Computed values

O7ScSi2Y (C2), at the lattice parameters of YLuSi2O7; rSCAN; computed smallest direct gap: 5.248 eV
cubic caesium lead bromide; GGA-PBEsol; volume: 41 Å³ per atom; vs measured: volume = 40.45 Å³/atom (diffraction)
WMoN2 (P-3m1); r2SCAN meta-GGA; density of states within about 0.2 eV of the Fermi level: 0.432 states/eV per atom; mean Fermi velocity: 7.464 10⁵ m/s
gallium sesquioxide (R3m); SevenNet-0 (machine-learned potential); lowest optical phonon at the zone centre (negative if imaginary): 116.3 cm⁻¹
Ge4VW (Pmc21); rSCAN; volume: 15 Å³ per atom
C2Ge2Si3Sn (Amm2), 3 GPa; PET-OMAD-S (machine-learned potential); volume: 16 Å³ per atom
TiYTa2O8 (C2); PBEsol+U; magnetic moment: 0.1 μB per atom
orthorhombic magnesium silicon nitride; GGA-PBE; computed smallest direct gap: 4.583 eV; vs measured: MgSiN2 (Pna21): smallest direct gap = 6.35 eV (film, optical transmittance)
PbSi5N8 (F-43m); GGA-PBEsol; volume: 9 Å³ per atom
In2AlAs2Sb (P3m1), at 6 GPa; SevenNet-0 (machine-learned potential) (remark: without LO-TO splitting); highest zone-center phonon: 324 cm⁻¹
CoCl2, sheet; revPBE; electron affinity: 5.7 eV
N2NbTa (P321), +1.5% strain along the [1-100] axis, no transverse cell relaxation; GGA-PBEsol; mean distance to the nearest neighbour: 2.083 Å; shortest distance from Nb to its first shell of neighbours: 2.046 Å; longest distance from Nb to its first shell of neighbours: 2.174 Å
theta-Al2Cu (I4/mcm), at 9 GPa; DFT-LDA; volume: 13 Å³ per atom; vs measured: Al2Cu (I4/mcm) at ambient pressure: volume = 14.96 Å³/atom (diffraction)
AlGaN2O8 (C2); SevenNet-0 (machine-learned potential) (remark: without LO-TO splitting); highest zone-center phonon: 1030 cm⁻¹
AlInP2 (P-4m2), (001)-plane biaxial strain: +1%; GGA-PBEsol; lattice constant a: 4.051 Å; lattice constant c: 11.21 Å; density: 3.680 g/cm³; mean distance to the nearest neighbour: 2.444 Å; shortest distance from Al to its first shell of neighbours: 2.393 Å; longest distance from Al to its first shell of neighbours: 2.404 Å
Al2N5Sc3 (R-3m), (0001)-plane biaxial strain: -4.5%; GGA-PBE (remark: doubtful: the gap is so narrow that the bands may be crossed or inverted); computed smallest direct gap: 0.863 eV